Simulation summary

compound  space group  case  theory  remark  result  experimental value
ordered W0.5Mo0.5Te2  Pm  -  PBE+D3(BJ)  -  cell volume per atom 24.5 Å3/atom  -
VNbC2  P-6  -  PET-OMAD-S (machine-learned potential)  -  c44 99.66 GPa; maximum zone-centre phonon frequency ω_max of the modelled cell 741.9 cm^-1  -
monoclinic cesium dihydrogen phosphate  P21/m  -  r2SCAN+D4  -  cell volume per atom 14.2 Å3/atom  volume 14.67 Å³/atom (diffraction)
SiC  P63/mmc  -  non-SCC DFTB (tight binding)  -  cell volume per atom 11.5 Å3/atom  SiC (R3m): volume 10.33 Å³/atom (diffraction)
ordered MoVSe0.5Te3.5  P3m1  -  r2SCAN+rVV10  -  ΔHf -0.41 eV atom⁻¹  -
zirconium nitride  Cmcm  at a (10-10) biaxial strain of +2.25%  LAK  -  density of electronic states g(E) within roughly 0.4 eV on either side of the Fermi level 0.285 states/eV per atom  -
Au  Im-3m  -  r2SCAN  -  density of electronic states g(E) within roughly 0.2 eV on either side of the Fermi level 0.266 states/eV per atom; ⟨vF⟩ 14.91 10⁵ m/s  -
GeFe2O4  Fd-3m  -  PBE  -  net spin moment 1.14 μB/atom  -
Bi3SbSe2Te4  Pm  sheet, 1 layer  PBE+D3(BJ)  doubtful  VBM depth below vacuum 5.22 eV  -
ordered Ga0.6Al0.4As0.2Sb0.8  Imm2  neutral Sb-site vacancy (V_{Sb}) (site 1 of 4), pure-element reservoirs, 50-atom supercell  r2SCAN+D3(BJ)  doubtful: it includes the strain energy of another functional's geometry  defect formation energy 3.57 eV  -
potassium hydrosulfide  P21/m  (010) facet, 7.3 Å slab  PBEsol  -  film thickness measured between the outermost atomic centers 5.819 angstrom; minimum interatomic distance 1.362 angstrom  -
K2NaNb3O9  P3m1  neutral O vacancy (site 3 of 3), 30-atom cell  PBE  -  maximum host-atom displacement 0.352 angstrom  -